{"compound": "arsenopyrite (iron arsenic sulfide)", "method": "r2SCAN", "remark": "without LO-TO splitting", "maximum zone-center phonon frequency (no LO-TO splitting) [cm-1]": 452}
{"compound": "LuSeCl", "space_group": "No. 11", "method": "PBE", "remark": "without LO-TO splitting", "maximum zone-center phonon frequency (no LO-TO splitting) [cm-1]": 205}
{"compound": "MoSe2 (molybdenum diselenide)", "space_group": "No. 157", "observed": "MoSe2 (2H, P63/mmc): highest zone-centre phonon 353 cm⁻¹ (few layers, film, 2 layers, 300 K, confocal Raman)", "method": "r2SCAN+rVV10", "remark": "without LO-TO splitting", "maximum zone-center phonon frequency (no LO-TO splitting) [cm-1]": 341}
{"compound": "CsAu3Se2", "space_group": "No. 164", "method": "r2SCAN+rVV10", "remark": "without LO-TO splitting", "maximum zone-center phonon frequency (no LO-TO splitting) [cm-1]": 243}
{"compound": "Te2SeO7", "space_group": "No. 62", "method": "r2SCAN+D4", "remark": "without LO-TO splitting", "maximum zone-center phonon frequency (no LO-TO splitting) [cm-1]": 986}
{"compound": "Cs2TlBiF6", "space_group": "No. 225", "method": "HSE06", "remark": "without LO-TO splitting", "maximum zone-center phonon frequency (no LO-TO splitting) [cm-1]": 451}
{"compound": "Be2ThB2O7", "space_group": "No. 31", "method": "PBEsol", "remark": "without LO-TO splitting", "maximum zone-center phonon frequency (no LO-TO splitting) [cm-1]": 1158}
{"compound": "Cu4HfS4", "space_group": "I-42m", "method": "r2SCAN+rVV10", "remark": "without LO-TO splitting", "maximum zone-center phonon frequency (no LO-TO splitting) [cm-1]": 426}
{"compound": "SnICl", "space_group": "No. 29", "method": "r2SCAN+rVV10", "remark": "without LO-TO splitting", "maximum zone-center phonon frequency (no LO-TO splitting) [cm-1]": 237}
{"compound": "ScTiTaO6", "space_group": "No. 12", "method": "PBEsol", "remark": "without LO-TO splitting", "maximum zone-center phonon frequency (no LO-TO splitting) [cm-1]": 825}
{"compound": "rock salt barium oxide", "observed": "highest zone-centre phonon 146 cm⁻¹ (infrared TO mode)", "method": "PBEsol", "remark": "without LO-TO splitting", "maximum zone-center phonon frequency (no LO-TO splitting) [cm-1]": 77}
{"compound": "LaBiO2Br2", "space_group": "No. 11", "method": "r2SCAN+D4", "remark": "without LO-TO splitting", "maximum zone-center phonon frequency (no LO-TO splitting) [cm-1]": 479}